| compound | space group | case | theory | volume [Å^3/atom] | observed |
|---|---|---|---|---|---|
| CoIn2TiO6 | R3 | - | GGA-PBEsol | 11.3 | - |
| C3H9In | P42/n | at 3 GPa | rVV10 | 8.4 | C3H9In (P42/n) at ambient pressure: volume = 10.27 Å³/atom (100 K, diffraction) |
| Fe2CoPt2Ni3 | Pmmm | under 16 GPa | r2SCAN meta-GGA | 11.5 | - |
| LaY2ScP4 | Cmmm | - | PET-OMat-S (machine-learned potential) | 22.9 | - |
| C2As2F12N2Te4 | P21/c | under 1 GPa | r²SCAN+D4 | 17.5 | - |
| FeGeAl | I4mm | - | PET-OMat-S (machine-learned potential) | 13.4 | - |
| ordered Cs2Zn0.5Cd0.5SbH | Pm | uniaxial strain ∥ [001]: -0.5% | HSE06 hybrid DFT | 38.0 | - |
| CoNi | P4/nmm | - | r2SCAN meta-GGA | 10.6 | - |
| In3PAsSb | Pm | -1% biaxial strain in the (001) plane | PET-OMAD-S (machine-learned potential) | 28.8 | - |
| InAl2 | P-3m1 | -2% equibiaxial strain in (0001) | PET-MAD-S 1.6 (machine-learned potential) | 18.9 | - |
| rock-salt tin telluride | Fm-3m | - | PET-MAD-S 1.6 (machine-learned potential) | 32.6 | volume = 31.55 Å³/atom (diffraction) |
| ordered MgSn0.5Ge0.5O2 | Cm | - | GGA-PBEsol | 12.8 | - |